First-principles data

With r2SCAN, we obtain for Sc3NbP4 (space group Pm-3m) a volume of 17.9 Å³/atom. Calculations on Vac_N (q = 0) in Zr2ZnN (space group P6_3/mmc) (nitrogen chemical potential at its upper limit) with r2SCAN yield a defect formation energy of 4.62 eV. With r²SCAN+rVV10, we obtain for the (0001) surface of Mg4As2O (space group R-3) an ionization energy of 4.18 eV. With r2SCAN, we obtain for Lu3AsSe3 (space group I4132) an energy of formation of -1.98 eV/atom. With r2SCAN, we obtain for Li3Ti3V5Co8Ge8 (space group R3m) a net moment of 0.00 μB/atom. Calculations on Ti3H (space group R-3m) with r2SCAN yield a density of 4.40 g/cm³, an energy above competing phases of 51 meV/atom, a cohesive energy of 4.26 eV/atom and a states at Fermi level of 0.66 per eV per atom. With r2SCAN, we obtain for La2Nd2Ir11 (space group P-3m1) a density of 16.00 g/cm³ and a states at Fermi level of 0.721 per eV per atom. With r2SCAN, we obtain for CaGdAlO4 (space group I4mm) a shear modulus of 111 GPa and a Young's modulus of 276 GPa. Calculations on ZrOs (space group Pm-3m) with r2SCAN yield a shear modulus of 110 GPa and a Young's modulus of 283 GPa. Calculations on Ir11Pt2HgSn12Bi2 (space group R-3m) with r2SCAN yield an energy of formation of -0.26 eV/atom. With r²SCAN+U, we obtain for Vac_O (q = 0) in cobalt pyrophosphate (space group P2_1/c) (oxygen chemical potential at its upper limit) a defect formation energy of 4.24 eV. With the study of doping limits (r²SCAN+rVV10, against HSE06's band edges), we obtain for skippenite (Bi2TeSe2) (space group R-3m) a n-type doping limit below the conduction-band bottom of 0.12 eV, a p-type doping limit above the valence-band top of 0.16 eV and a higher doping limit of 0.16 eV. With LDA, we obtain for the (201) surface of SmPt2Ge (space group Pnma) a work function of 4.25 eV. With r²SCAN+rVV10, we obtain for the (0001) surface of NaTh2Ga2Ge2N2 (space group R-3m) a surface energy of 0.56 J/m2. Calculations on Ni3PtN (space group Pm-3m) with PBEsol yield a net moment of 0.00 μB/atom. Calculations on NaTh2N3 (space group P6_3/mmc) with r2SCAN yield a density of 8.25 g/cm³, an energy above competing phases of 71 meV/atom and a cohesive energy of 5.99 eV/atom. With r²SCAN+rVV10, we obtain for Ac4Si2PO8Cl (space group P21/m) a net moment of 0.00 μB/atom. With r²SCAN+rVV10, we obtain for LiNi4Zn4GaGe2 (space group Imma) a density of 7.69 g/cm³, an energy above competing phases of 48 meV/atom, a cohesive energy of 3.51 eV/atom and a states at Fermi level of 0.34 per eV per atom. Calculations on cubic Laves phase ZrCo2 with r2SCAN yield an energy of formation of -0.21 eV/atom. As measured, ZrCo2 (Fd-3m) has a formation enthalpy of -107 kJ/mol (298 K, direct synthesis calorimetry). With r²SCAN+rVV10, we obtain for Cs2Hg3Te4 (space group Ibam) a volume of 38.1 Å³/atom. Calculations on cubic Laves phase HfW2 with r2SCAN yield an energy of formation of -0.17 eV/atom. Calculations on Lu6Hf2WC8 (space group P-31m) with r2SCAN yield a density of 11.56 g/cm³, an energy above competing phases of 75 meV/atom, a cohesive energy of 6.89 eV/atom and a states at Fermi level of 0.40 per eV per atom. Calculations on the (11-20) surface of BePo (space group P63mc) with r2SCAN yield a surface energy of 0.30 J/m2. Calculations on NaPtRhO4 (space group P2/m) (NSP calculation) with r2SCAN yield a volume of 12.6 Å³/atom. With r2SCAN, we obtain for Mg5Ag9 (space group Pmma) a bulk modulus of 79 GPa. Calculations on La2MoO6 (space group I4_1/acd) with HSE06 yield a calculated least direct gap of 4.14 eV. Experimentally, it has an optical gap of 3.65 eV (at an unstated temperature, by reflection spectroscopy, on a powder). Calculations on CdIn2SiN4 (space group Pmn2_1) with r2SCAN yield a volume of 13.6 Å³/atom. With r²SCAN+rVV10, we obtain for ZrBi2 (space group Pnma) (remark: with spin-orbit coupling) an energy above competing phases of 33 meV/atom. With r2SCAN, we obtain for Vac_O (q = 0) in Ga2Al4O9 (space group C2/m) (oxygen chemical potential at its upper limit) a defect formation energy of 4.45 eV. Calculations on Ge3Si (space group P3m1) with r2SCAN yield an energy of formation of 0.02 eV/atom. With PBEsol, we obtain for CsPd2AlGe (space group P4/nmm) a volume of 26.3 Å³/atom. Calculations on MoO3 (space group Pcca) with r2SCAN yield a density of 4.20 g/cm³, an energy above competing phases of 11 meV/atom and a cohesive energy of 5.60 eV/atom. Experiment gives MoO3 (molybdite, orthorhombic, Pnma) a density of 4.692 g/cm³ (294 K). Experiment gives MoO3 (orthorhombic, Pnma) a cohesive energy of 2136 kJ/mol (atomization energy at 0 K).